First-principles data

alpha-titanium (space group No. 194) / CHGNet 0.3.0 (machine-learned potential) / volume 17.4 Å³/atom [expt.: volume 17.66 Å³/atom (diffraction)]
BiSbTe3 (space group R3m), sheet, 1 layer / PBE+D3(BJ) (remark: doubtful) / ionization potential 5.10 eV
(001) rock salt magnesia surface, 12.8 Å film / HSE06@PBE / calculated band gap 5.12 eV [expt.: bulk MgO (rocksalt, Fm-3m): band gap 7.5 eV (direct)]
LiPtGa2 (space group Fm-3m) / SCAN / density of states within about 0.4 eV of the Fermi level 0.223 states/eV per atom
orthorhombic hafnium tin oxide (HfSn3O8) (space group No. 65), neutral H at an interstitial site, 24-atom cell / PBE / largest shift of a host atom 0.332 Å
trigonal Sr-Ca-Mg compound SrCa3Mg8 (space group No. 156) / LAK / density of states within about 0.4 eV of the Fermi level 0.603 states/eV per atom
ScGa3O6 (space group R3) / rSCAN / calculated band gap 4.30 eV
tetragonal potassium iron arsenide (KFe2As2) (space group No. 139), (101) surface plane, 7.2 Å film / PBE / mean distance to the nearest neighbour 2.522 Å / distance between the film's outermost nuclei 6.266 Å / shortest distance between two atoms 2.291 Å